DFT results

HSE06 hybrid DFT predicts that SnPb2GeAs4 (I-4) has a computed smallest valence-to-conduction band gap at the same k-point of 0.388 eV.

M08-HX gives InGa2AlAs4 (Pmm2) (+2.4% biaxial strain in the (100) plane) a computed energy gap of 3.3 eV.

r²SCAN+rVV10 predicts that Ga2Fe (Fddd) has a formation energy from the elements of 0.1 eV per atom.

DFT-LDA predicts that AlIrPt2Co2 (P4mm) (same cell size and shape as Co2Pt2NiAl) has a N(E) within ~0.2 eV of E_F of 1.092 states/eV per atom, a spin polarization near the Fermi level of -33.37 % and a largest local magnetic moment (spin contribution) of 1.760 Bohr magnetons.

r²SCAN-L gives Ni3FeB2 (Fmm2) (remark: not the ground state) a N(E) within ~0.2 eV of E_F of 0.750 states/eV per atom, a spin polarization near the Fermi level of -33.42 % and a largest local magnetic moment (spin contribution) of 2.215 Bohr magnetons.

RPA@r²SCAN predicts that CdMgS2 (P4/mmm) has a formation energy from the elements of -1.3 eV per atom.

DFT (PBEsol) gives La2S3 (C2/c) a computed smallest valence-to-conduction band gap at the same k-point of 2.089 eV. Measurements on La2S3 (γ, Th3P4-defect structure, I-43d) find an optical gap of 2.9 eV.

PET-MAD-S 1.6 (machine-learned potential) predicts that Zn2K3CsSe4 (Cm) has a softest optical mode frequency at q = 0 (negative if unstable) of 58.90 cm-1.

PET-MAD-S 1.6 (machine-learned potential) predicts that Cd3STeSe (Cm) has a bulk modulus B of 46 GPa.

DFT (PBEsol) predicts that dolomite-type MgSrC2O6 has a bulk modulus B of 86 GPa.

mTASK gives AlYSc3N5 (I4mm) a conduction-band effective mass of 0.28 m0.

PET-MAD-S 1.6 (machine-learned potential) predicts that Sn3ZrS6Se2 (R-3m) has an average volume per atom of 25 Å^3/atom.

r2SCAN meta-GGA predicts that Cu2SrO2 (I41/amd) (under uniaxial strain of -1.6% in the [110] direction) has a length of lattice vector a of 5.433 Å, a c of 9.828 Å, a D_calc of 5.650 g/cm^3, a mean nearest-neighbour (NN) spacing of 1.958 Å, a shortest bond length from O to its first coordination sphere of 1.833 Å and a longest O–neighbour distance in the first coordination sphere of 1.833 Å. Experiment gives unstrained Cu2SrO2 (I41/amd) a = 5.469, c = 9.826 Å (powder) and a density of 5.51 g/cm³ (single crystal, direct density measurement).

DFT (PBEsol) gives Al5P2As2Bi (R3m) (-1.5% biaxial strain in the (0001) plane) a softest optical mode frequency at q = 0 (negative if unstable) of 30.55 cm-1.

DFT (PBEsol) gives AuKC2 (P42/mmc) a computed energy gap of 1.9 eV.

HSE06 hybrid DFT predicts that Al2MgBa2As4 (C2/m) has a computed smallest valence-to-conduction band gap at the same k-point of 1.195 eV.